Simulation summary

In experiments on HfTiO4 (Pbcn), the density is 7.21 g/cm³. At the DFT (PBEsol) level, HfTiO4 [C2/m] shows a lattice constant a of 10.81 angstrom, a cell parameter along the b axis of 3.914 angstrom, a lattice constant c of 7.688 angstrom, a D$_{calc}$ of 6.331 g/cm³, an avg. NN distance r$_{NN}$ of 1.944 angstrom and a ∠(a, c) of the conventional cell of 110.6 °.
At the DFT (PBEsol) level, SnZr3O8 [Amm2] shows an electron band mass of 0.63 m₀.
According to r2SCAN meta-GGA, monoclinic Ge$_5$Si$_{11}$ [No. 6] has a lattice constant a of 6.739 angstrom, a cell parameter along the b axis of 3.896 angstrom, a lattice constant c of 12.91 angstrom, a D$_{calc}$ of 3.345 g/cm³, an avg. NN distance r$_{NN}$ of 2.370 angstrom and a ∠(a, c) of the conventional cell of 100.1 °.
At the DFT-LDA level, V3Mn3Sn2 [Amm2] (-0.8% biaxial strain in the (001) plane) (remark: doubtful) shows a N(E) within ~0.2 eV of E$_F$ of 0.930 states/eV per atom, a spin polarization around the Fermi energy of 19.86 % and a highest spin moment of any atom of 1.722 Bohr magnetons.
At the DFT (PBEsol) level, monoclinic TiTaAl$_6$ [No. 12] shows a lattice constant a of 9.367 angstrom, a cell parameter along the b axis of 3.817 angstrom, a lattice constant c of 7.639 angstrom, a D$_{calc}$ of 5.205 g/cm³, an avg. NN distance r$_{NN}$ of 2.695 angstrom and a ∠(a, c) of the conventional cell of 114.1 °.
As measured, unstrained AuSn (P63/mmc) has a volume of 22.35 Å³/atom (diffraction). At the r2SCAN meta-GGA level, δ-AuSn [P63/mmc] (+3% biaxial strain in the (10-10) plane) shows a volume per atom of 23.5 Å³/atom.
According to DFT (PBEsol), trigonal SnGeSi$_2$O$_8$ [No. 150] (ordered P321 structure with 100% unlike-atom pairs) (remark: doubtful) has a hole effective mass (harmonic mean over directions) of 3.935 m₀.
At the r2SCAN meta-GGA level, tetragonal Ti$_2$Pt$_2$GeSi [No. 115] (biaxial ε$_∥$ = +1.5%, (001) plane) (remark: without LO-TO splitting) shows a highest phonon wavenumber at q = 0 (without LO–TO splitting) of 347 cm-1.
At the MACE-MPA-0 (machine-learned potential) level, TiSiO4 [Cmmm] (+2.4% uniaxial strain along [100]) shows a volume per atom of 9.4 Å³/atom.
According to r2SCAN meta-GGA, monoclinic Hf$_3$Zr$_3$N$_4$O$_6$ [No. 8] (+1% axial strain in the [010] direction) has an E$_{strain}$ of 0.974 meV per atom and an axial stress under uniaxial loading (tensile positive) of 2.360 GPa.
According to DFT (PBE), orthorhombic InGaAsSb [No. 25] has a formation energy of -0.18 eV per atom.
When GeO2 (hexagonal, P3121) is measured, the formation enthalpy is -1.911 eV/atom (298 K). At the r2SCAN meta-GGA level, tetragonal germania (GeO$_2$) [No. 141] (remark: doubtful: it includes the strain energy of another functional's geometry) shows a formation energy of -1.73 eV per atom.